[r²SCAN] GaAlO3 (Pna21): mean atomic volume = 10 Å3/atom
[r²SCAN] Y11Fe12C18 (I-43m), (110) surface: work function = 3.1 eV
[r²SCAN] LiIn₄AlS₈ (F-43m): mean atomic volume = 22 Å3/atom
[Boltzmann equation in r2SCAN] AlF₃ (Im-3), temperature: 300, grain: 20: orientation-averaged phonon thermal conductivity at 300 K from r²SCAN Boltzmann transport calculations = 15.19 W/m-K, minimum over directions of the lattice thermal conductivity κ_l at 300 K from r2SCAN Boltzmann transport = 15.19 W/m-K, lattice thermal conductivity anisotropy ratio κ_max/κ_min at 300 K (BTE, r2SCAN) = 1.00, mean relative spectral width of the phonon modes at 300 K from Boltzmann transport theory at the r²SCAN level = 1.24 %, fraction of the phonon thermal conductivity carried by interband tunneling at 300 K (r2SCAN BTE) = 7.53 %, r²SCAN κ_l,avg at T = 300 K and grain size d = 20 nm = 9.6 W/m-K; vs experimental value: AlF3 (phase not stated): thermal conductivity 0.31 W/(m K) (cross-plane, 0.194-0.544 um film on sapphire)
[r2SCAN+rVV10] NaTlBi₄ (Pmmm): net magnetic moment μ = 0.0 μB/atom
[HSE06+D3] ZnAl₂GeSb₄ (I-42m): net magnetic moment μ = 0.0 μB/atom
[r²SCAN] ScHfN₂ (P6₃/mmc): ΔH_f = -2.1 eV/atom
[r2SCAN with the coupling to phonons] Ga3Al4 (R-3m), spin-orbit: if heavy: r2SCAN electronic specific heat coefficient γ, including any spin-orbit correction = 10.00 mJ/(mol K²)
[r²SCAN] SrFe₂O₄ (Cmc2₁): shear elastic modulus = 34 GPa, Young modulus = 89 GPa
[HSE06] X2-Y2SiO5 (C2/c): theoretical direct band gap = 6.51 eV, theoretical energy gap including spin-orbit interaction = 6.51 eV; vs experimental value: optical gap 6.69 eV (8 K)
[r²SCAN] Cs6O (Fd-3m) (remark: the magnetic order is undecided): net magnetic moment μ = 0.1 μB/atom
[r²SCAN] YAgGeTe₃ (R3m), (11-20) slab: γ_surf = 0.4 J/m²
[r2SCAN+rVV10] Pt₄Ge₃Sb₂Te₃ (P-1): ΔH_f = -0.5 eV/atom
[r²SCAN] BaSr₄Ti₈Sn₃O₂₄ (Pmm2): ΔH_f = -3.1 eV/atom
[isotropic Eliashberg theory in r2SCAN] Ac₃Os (P6₃22): T_c obtained from the isotropic Eliashberg equations with the r²SCAN functional = 0.3 K
[r2SCAN+U] WMo(BO₃)₂ (R-3): theoretical direct band gap = 3.51 eV, theoretical energy gap including spin-orbit interaction = 3.26 eV
[r2SCAN+rVV10 with independent particles and HSE06's gap] Ba₃Ti₃O₆(BO₃)₂ (P-62m): V-number = 24.4, polarization anisotropy of the absorption onset = 0.33 eV, ε_∞ (IPA) = 4.22, photovoltaic efficiency limit for an absorber thickness of 500 nm = 0.0 %, linear absorption coefficient at a wavelength of 589 nm = 0.00 per μm
[r²SCAN] HfBeBC (P-3m1): shear elastic modulus = 214 GPa, Young modulus = 492 GPa
[AMSET without the carriers' screening of phonons (r2SCAN's bands fitted to HSE06's, with spin-orbit coupling)] Th₃Sb₄ (I-43d), temperature: 600, bands: hse06, carriers: electrons, doping: 19: μ_n at 600 K from AMSET = 174 cm² V⁻¹ s⁻¹, electron mobility μ_e at 600 K along the second-highest-mobility axis (AMSET) = 174 cm² V⁻¹ s⁻¹, ratio of POP to total scattering rate for electrons in the pristine crystal at T = 600 K = 96 %, electron POP scattering rate at 600 K (undoped crystal) = 27.9 per ps, μ_e (n = 10¹⁹ cm⁻³, 600 K, AMSET) = 165 cm² V⁻¹ s⁻¹, electrical conductivity σ calculated with AMSET for 10¹⁹ cm⁻³ electron doping at 600 K = 775 S/cm
[r²SCAN] HoGa₂ (P6/mmm), (11-21) slab: work function = 4.1 eV
[r²SCAN] Ba3Sc2F12 (P4/mbm): net magnetic moment μ = 0.0 μB/atom
[a calculation of effective masses (r2SCAN on HSE06's structure, without spin-orbit coupling)] CuAu3Ga2Al2Te8 (P-4): effective electron mass m_n* in the direction of lowest mass = 0.07 m_e, effective electron mass m_n* in the direction of largest mass = 0.07 m_e, DOS effective mass of electrons m_de = 0.06 m_e, energy separation to the next conduction band at the CBM = 0.86 eV, minimum energy separation to the next conduction band for states near the CBM = 0.78 eV, energy separation between the CBM and the opposite-spin conduction band edge = 0.00 eV
[r²SCAN] Sc₂Ru₃In (P-3m1): ΔH_f = -0.4 eV/atom
[r2SCAN+rVV10] In₂Se₃ (P-3m1): theoretical bandgap = 0.3 eV; vs experimental value: In2Se3 (alpha, layered rhombohedral (3R), R3m): band gap 1.4 eV (photoluminescence)
[r²SCAN] Sc₂O₃ (R-3c), temperature: 300, grain: 20: lattice contribution to the c-axis thermal conductivity at 300 K from Boltzmann transport theory at the r2SCAN level = 15.72 W/m-K; vs experimental value: Sc2O3 (Ia-3): thermal conductivity 16.5 W/(m K) (295 K)
[HSE06] HgInGaTe4 (P212121): theoretical bandgap = 1.2 eV
[r²SCAN] BeSiAs₂ (P-42c), (101) slab: γ_surf = 1.2 J/m²
[r²SCAN] Zr₇TaN₈ (P-6m2): bulk elastic modulus = 269 GPa
[r2SCAN+U] CuPt₂RhO₆ (C2/m): mean atomic volume = 14 Å3/atom
[r2SCAN+rVV10] MgGe₂B₁₂ (Pnma): net magnetic moment μ = 0.0 μB/atom
[Boltzmann equation in PET-MAD, on a structure that the potential relaxed and DFT didn't] Be₄V₂O₉ (P-4), temperature: 300, grain: 20: mean phonon thermal conductivity κ_ph at 300 K and 20 nm grain size from the Boltzmann transport equation with a machine-learned interatomic potential = 6.06 W/m-K
[r²SCAN] Al₆TeO₁₂ (P-1): κ_L along a at 300 K (BTE, r2SCAN) = 15.92 W/m-K, r2SCAN lattice thermal conductivity κ_L in the b direction at 300 K from the phonon Boltzmann equation = 21.12 W/m-K, lattice contribution to the c-axis thermal conductivity at 300 K from Boltzmann transport theory at the r2SCAN level = 12.57 W/m-K, phonon mean free path at 50% cumulative lattice thermal conductivity at 300 K (BTE, r2SCAN) = 78.2 nm, isotropic average of the lattice thermal conductivity tensor at 300 K without isotopic disorder (phonon Boltzmann equation, r2SCAN meta-GGA) = 15.99 W/m-K, four-phonon (4ph) share of scattering among the phonons responsible for heat transport at 300 K from the Peierls–Boltzmann equation in r2SCAN = 2.0 %